DFT results

Crystal	Space group	System	measured	Functional	Result
Rb2AuMnCl6	P-3m1, #164	in the unit cell of Cs2AuMnCl6	-	DFT-PBE	calculated bandgap 0.0 eV
Mo3WS8	Pmm2, #25	+1.6% biaxial strain parallel to (010)	-	CHGNet 0.3.0+D3(BJ) (machine-learned potential)	volume 18 Å³/atom
Pb3Si5	C222, #21	in the unit cell of Pb3Ge5	-	DFT (LDA)	calculated bandgap 0.0 eV
FeSbAs	Pmn21, #31	-1% biaxial strain parallel to (001)	-	DFT-PBE	calculated bandgap 0.0 eV
RuFeSi4	R-3m, #166	-	-	revPBE	electronic density of states near the Fermi level (within about 0.2 eV) 0.571 states/eV per atom
L12 Ni3Fe	Pm-3m	+1.6% biaxial strain in the (110) plane	-	DFT-PBEsol	density 8.893 g/cm^3; average nearest-neighbor distance ⟨dNN⟩ 2.440 Å; shortest Fe–X distance (X in the first shell) 2.440 Å; distance from iron to the furthest atom in its first coordination sphere 2.505 Å; strain along the (110) plane normal -1.014 %
CdMnGeO4	Imma	-1.2% biaxial strain in the (001) plane	-	MACE-MPA-0 (machine-learned potential)	E_strain 1.675 meV atom⁻¹; average of the two in-plane principal stresses (tension taken as positive) -1.777 GPa
GaP	R-3m	+0.75% biaxial strain in the (0001) plane	unstrained GaP (F-43m): volume 20.24 Å³/atom (diffraction)	DFT-PBE	volume 21 Å³/atom